Calculated properties

compound  symmetry  system  theory  remark  highest zone-center phonon [cm⁻¹]  experimental value
wurtzite boron monophosphide  -  external pressure of 10 GPa  PBEsol  without LO-TO splitting  852  BP (zinc blende, F-43m) at ambient pressure: highest zone-centre phonon = 794 cm⁻¹ (300 K, Raman scattering)
LaH2 (lanthanum dihydride)  Fm-3m  at the lattice parameters of LuH2  rev-vdW-DF2  without LO-TO splitting  1399  -
SrNdV2O5  P4/mmm  -  PET-OMat-S (machine-learned potential)  without LO-TO splitting  636  -
RuCoPtSi6  P3m1  -  PET-OMat-S (machine-learned potential)  without LO-TO splitting  362  -